Calculated properties

## Ca$_2$CuO$_3$ in Immm
LDA results
K$_0$: 138 GPa

## α-LiZnPO$_4$
PBEsol results
ion-clamped dielectric constant: 2.71

## rock-salt YbS in Fm-3m
r2SCAN0 results
shear modulus of a randomly oriented polycrystal: 47.8 GPa
E (polycrystalline average): 114 GPa
Poisson's ratio (polycrystalline average): 0.194
C11: 152 GPa
C12: 17.2 GPa
C13: 17.2 GPa

## half-Heusler TiNiSn
PBE results
shear modulus of a randomly oriented polycrystal: 68.0 GPa
E (polycrystalline average): 173 GPa
Poisson's ratio (polycrystalline average): 0.269
C11: 220 GPa
C12: 76.9 GPa
C13: 76.9 GPa
experiment: shear modulus = 67.5 GPa (half-Heusler, isotropic polycrystal, printed as c44, RUS), Young's modulus = 171.6 GPa (half-Heusler, polycrystal, hot-pressed, RUS), Poisson's ratio = 0.271 (half-Heusler, polycrystal, RUS)

## K3NaSn3Se8 in P4/nbm
revPBE results
calculated VBM–CBM gap: 1.55 eV
experiment: K3NaSn3Se8 (tetragonal): band gap = 2.2 eV

## YNiAl2 in Cmcm
vdW-DF-cx results
heat of formation: -0.67 eV per atom

## Mn$_3$Sn in P6$_3$/mmc
BLYP results
shear modulus of a randomly oriented polycrystal: 38.8 GPa
E (polycrystalline average): 101 GPa
Poisson's ratio (polycrystalline average): 0.296
C11: 131 GPa
C12: 64.2 GPa
C13: 53.9 GPa
experiment: C13 = 18.1 GPa (hexagonal kagome, antiferromagnetic, single crystal, 300 K, resonant ultrasound spectroscopy)

## K$_3$SbS$_4$ in Cmc2$_1$
PBE+D3 results
a-axis length: 10.566 Å
length of lattice vector b: 11.172 Å
cell length c: 7.627 Å
experiment: a = 10.712, b = 11.289, c = 7.705 Å (diffraction, on the paper's own axes)